First-principles data

When AsSeCl (space group P3m1, No. 156) is calculated with PBEsol+D3, the cell volume per atom is 22.7 Å³ per atom.

When a neutral As-on-Sb antisite defect (site 1 of 4) in Ga₈AsSb₇ (space group Amm2, No. 38) (32-atom cell, from the pure elements) is calculated with DFT-LDA (remark: doubtful: it includes the strain energy of another functional's geometry), the ΔEf is -0.04 eV.

When a Cr-for-Mg substitution in MgSiO₃ post-perovskite (1 in 12) is calculated with HSE06 hybrid DFT, the ΔE_sub is 2.60 eV.

We ran DFT-LDA on the (100) face of GaZrSe (space group P4/nmm, No. 129) (7.3 Å film) and found that its WF is 4.62 eV.

We ran r2SCAN meta-GGA on the (110) face of Co₄VTi₃ (space group P4/mmm, No. 123) (6.2 Å film) (remark: doubtful) and found that its N(E) within ~0.2 eV of EF is 0.715 states/eV per atom, its spin polarisation near the Fermi level is 4.56 % and its largest on-site spin moment is 1.819 μB.

We ran HSE06 hybrid DFT on a Pt-for-Ge substitution in orthorhombic GeSe (6.25% Pt) and found that its calculated width of the largest electronic gap close to EF is 1.183 eV and its calculated occupied-unoccupied gap is 1.183 eV. In experiments on undoped GeSe (orthorhombic, Pnma), the band gap is 1.14 eV (single crystal).

When a neutral Ti vacancy (site 1 of 3) in Ti3SiO8 (space group Pm) (24-atom cell) is calculated with r2SCAN meta-GGA, the net μ_spin per cell is 2 μB and the largest on-site spin moment is 0.822 μB.

When Pt₅P₂ (space group C2/c, No. 15) is calculated with PET-OMAD-S (machine-learned potential), the cell volume per atom is 15.2 Å³ per atom.

We ran r2SCAN meta-GGA on ZnMgLi₂N₂ (space group R3m, No. 160) and found that its lattice parameter a is 3.475 Å and its c is 16.99 Å.

We ran r2SCAN meta-GGA on Nb₅Ta₇Li₄O₃₂ (space group P1, No. 1) and found that its maximum zone-centre phonon frequency ω_max of the modelled cell is 920.1 1/cm and its formation energy referenced to the P21/c phases of LiNb₃O₈ and LiTa₃O₈ is -0.520 meV/atom.

When the (110) face of fluorite-type BaF₂ (6.5 Å film) is calculated with HISS+SOC, the calculated energy band gap is 7.88 eV. As measured, bulk BaF2 (Fm-3m) has a band gap of 10.6 eV (probably a direct gap, at 298 K, by two-photon absorption).

We ran vdW-DF3-opt1 on a (001) slab of Sn₄CdSe₅ (about 15 Å thick ({100} on the underlying cubic axes), with S for the outermost Se) and found that its WF is 4.32 eV.

We ran GGA-PBEsol on SnSc₂N (space group P6₃/mmc, No. 194) and found that its N(E) within ~0.4 eV of EF is 0.343 states/eV per atom.

When the neutral As vacancy (8-fold site) in Mg₄CsAs₃ (space group P4/mmm, No. 123) (32-atom cell) is calculated with TASK (remark: doubtful), the net μ_spin per cell is 1.004 μB.

When a Br-for-Fe substitution (4-fold site) in Fe₃O₄ (space group Fd3̄m, No. 227) (1 in 12) is calculated with GGA-PBEsol, the N(E) within ~0.4 eV of EF is 0.794 states/eV per atom, the spin polarisation near the Fermi level is -72.93 %, the net μ_spin per cell is 28.87 μB and the largest on-site spin moment is 3.634 μB.

When ReBaF₆ (space group R3̄m, No. 166) is calculated with GGA-PBEsol (remark: without LO-TO splitting), the ω_max(Γ) is 620 1/cm.